Calculated properties

Within r2SCAN, Na3LuO3 in Pm-3m is found to have a density of 5.032 g/cm³, a mean distance to the nearest neighbour of 2.292 Å, a lattice constant a of 4.584 Å and a mean distance from the Lu site to its 6 nearest neighbours of 2.292 Å. Within r2SCAN, Ba2CoSbO6 in Fm-3m (remark: not the ground state) is found to have a density of 6.917 g/cm³, a mean distance to the nearest neighbour of 2.177 Å, a lattice constant a of 8.090 Å and a mean distance from the Co site to its 6 nearest neighbours of 2.045 Å. Mg2Cd5S7 in R3m was studied in HSE06, where its density equals 4.013 g/cm³, its mean distance to the nearest neighbour equals 2.505 Å, its lattice constant a equals 4.119 Å, its lattice constant c equals 70.55 Å and its mean distance from the S site to its 4 nearest neighbours equals 2.522 Å. NaAlTe2 in R-3m was studied in r2SCAN, where its density equals 4.668 g/cm³, its mean distance to the nearest neighbour equals 2.924 Å, its lattice constant a equals 4.086 Å, its lattice constant c equals 22.52 Å and its mean distance from the Te site to its 3 nearest neighbours equals 2.823 Å. AlGeP in P3m1 was studied in r2SCAN, where its density equals 3.388 g/cm³, its mean distance to the nearest neighbour equals 2.377 Å, its lattice constant a equals 3.917 Å, its lattice constant c equals 9.634 Å and its mean distance from the Ge site to its 4 nearest neighbours equals 2.422 Å. Within PBEsol, V2MnRu2Ir in I4/mmm (remark: not the ground state) is found to have a density of 11.47 g/cm³, a mean distance to the nearest neighbour of 2.564 Å, a lattice constant a of 4.242 Å, a lattice constant c of 17.74 Å, a mean distance from Ru to its 14 nearest neighbours of 2.756 Å and a mean distance from Ir to its 14 nearest neighbours of 2.760 Å. Within r2SCAN, TiNbCo6 in P4/mmm (remark: doubtful) is found to have a density of 8.536 g/cm³, a mean distance to the nearest neighbour of 2.533 Å, a lattice constant a of 3.582 Å, a lattice constant c of 7.496 Å and a mean distance from the Co site to its 12 nearest neighbours of 2.572 Å. BaIBr in F-43m was studied in r²SCAN+D3(BJ), where its density equals 4.473 g/cm³, its mean distance to the nearest neighbour equals 3.462 Å, its mean distance from I to its 4 nearest neighbours equals 3.462 Å and its mean distance from Br to its 4 nearest neighbours equals 3.462 Å. When BaIBr (Pnma) is measured, the density is 5.2 g/cm³ (single crystal, Eu-doped). Within r2SCAN, cubic perovskite calcium metastannate is found to have a density of 5.300 g/cm³, a mean distance to the nearest neighbour of 2.175 Å, a lattice constant a of 4.016 Å and a mean distance from the Sn site to its 6 nearest neighbours of 2.008 Å. In the lab, it shows a = 3.8 Å (diffraction). In the lab, CaSnO3 (perovskite type, Pnma) shows a density of 5.572 g/cm³ (X-ray cell volume). ZrTi2O in Imma was studied in r2SCAN (remark: doubtful: the cells may differ in a second way, such as a distortion that only some of them made, so their differences needn't come from the stated change), where its density equals 5.650 g/cm³, its mean distance to the nearest neighbour equals 2.127 Å, its lattice constant a equals 6.081 Å, its lattice constant b equals 8.134 Å, its lattice constant c equals 4.823 Å and its mean distance from Zr to its 2 nearest neighbours equals 2.319 Å. Within r2SCAN, IrAl5 in Pmmm is found to have a density of 6.087 g/cm³, a mean distance to the nearest neighbour of 2.662 Å, a lattice constant a of 2.862 Å, a lattice constant b of 3.789 Å, a lattice constant c of 8.229 Å and a mean distance from the Ir site to its 12 nearest neighbours of 2.724 Å. Within PBEsol, In2AlBi3 in Cm is found to have a density of 8.775 g/cm³, a mean distance to the nearest neighbour of 2.974 Å, a lattice constant a of 6.476 Å, a lattice constant b of 5.998 Å, a lattice constant c of 8.818 Å and a β of the conventional cell of 102.5 °.